Computed values

formula; space group; system; method; remark; result; observed
cubic IrAsTe; P2_13, cubic; -; DFT (r2SCAN); -; formation energy -0.50 eV per atom; -
monoclinic Tl2Hg3Te4; C2/c, monoclinic; -; r2SCAN+rVV10; -; calculated E_gap 0.96 eV; optical gap 0.9 eV (at an unstated temperature)
cubic Sc6Ga2O; Fm-3m, cubic; -; DFT (r2SCAN); -; "max. atomic moment 0.28 Bohr magnetons; saturation magnetisation μ_0M_s 0.26 T; absolute DOS spin polarization at EF 71 %; ferromagnetic stabilization energy relative to the lowest competing magnetic order 5 meV per magnetic atom"; -
cubic CuCr2S4 (100); Fd-3m, cubic; -; DFT (r2SCAN); -; vacuum work function 5.84 eV; -
triclinic Gd3CuO6; P-1, triclinic; -; hybrid DFT (HSE06); -; calculated minimum vertical gap between the valence and conduction bands 2.50 eV; -
triclinic KCl5; P-1, triclinic; -; hybrid DFT (HSE06); -; calculated minimum vertical gap between the valence and conduction bands 3.23 eV; -
Zr5Mn; Cmmm; -; DFT (r2SCAN); -; bulk modulus B0 106 GPa; -
MgInAlTe4; I-4; -; r2SCAN+rVV10; -; formation energy -0.64 eV per atom; -
rock salt SrO; -; -; SCAN; -; calculated density 5.06 g/cm^3; density 5.05 g/cm³ (cubic)
orthorhombic Sc2Ti3Si4 (010); Pnma, orthorhombic; -; DFT (r2SCAN); -; specific surface energy 1.73 J/m²; -
triclinic Bi7Ta3O18; P1, triclinic; -; DFT (r2SCAN); -; "shear modulus 49 GPa; Young's modulus 122 GPa"; -
NH4Fe(SO4)2; R3; -; derived from the RPA on the spins' coupling (on r2SCAN+U's orbitals); too small to rank the orders; EFM − E_AFM for the lowest antiparallel configuration (RPA) 2 meV per magnetic atom; -
orthorhombic Sc2TiO5; Cmcm, orthorhombic; -; the RPA on formation and cohesion (on r2SCAN's orbitals); from hcp Ti; formation energy from exact exchange plus RPA correlation (EXX+RPA) -3.60 eV per atom; -
monoclinic K3SbO4; P2/c, monoclinic; -; DFT (r2SCAN); -; "calculated density 3.88 g/cm^3; signed distance to the hull of all other phases (positive above) 37 meV per atom; atomisation energy per atom 3.76 eV per atom"; -
MnNbOF5·4H2O; P21; (010) surface; r2SCAN+rVV10; -; specific surface energy 0.20 J/m²; -
MgGeP2; I-42d; -; DFT (LDA); -; formation energy -0.30 eV per atom; -
Mn2TiO4; P4322; -; r2SCAN+U; -; volume 11.7 Å³/atom; volume 11.64 Å³/atom (diffraction)
tetragonal TaCo4Be3 (113); P4/mmm, tetragonal; NSP calculation; DFT (r2SCAN); -; specific surface energy 3.10 J/m²; -
rhombohedral Mg3Si9B36C; R3m, rhombohedral; -; DFT (r2SCAN); -; formation energy -0.14 eV per atom; -
orthorhombic Rb2Al2O(OH)6; Aea2, orthorhombic; -; DFT (r2SCAN); -; bulk modulus B0 31 GPa; -
tetragonal Tm5Co2Ag; I4/mcm, tetragonal; -; DFT (r2SCAN); -; "calculated density 10.04 g/cm^3; signed distance to the hull of all other phases (positive above) 27 meV per atom; total DOS at the Fermi energy 0.68 per eV per atom"; -
Sr2AuBi; Fm-3m; -; DFT (r2SCAN); -; "calculated density 7.63 g/cm^3; signed distance to the hull of all other phases (positive above) 37 meV per atom; atomisation energy per atom 3.30 eV per atom"; -
orthorhombic LaScO3; Pnma; -; G₀W₀@r2SCAN (with r2SCAN's spin-orbit coupling added); -; "smallest direct bandgap in single-shot GW (G₀W₀) with spin–orbit effects 6.97 eV; calculated energy difference between the lowest direct and fundamental quasiparticle gaps (G₀W₀ including spin–orbit coupling) 0.00 eV"; -
pyrochlore Y2Ti2O7; -; -; GW (G₀W₀@r2SCAN); -; calculated E_gap 4.87 eV; -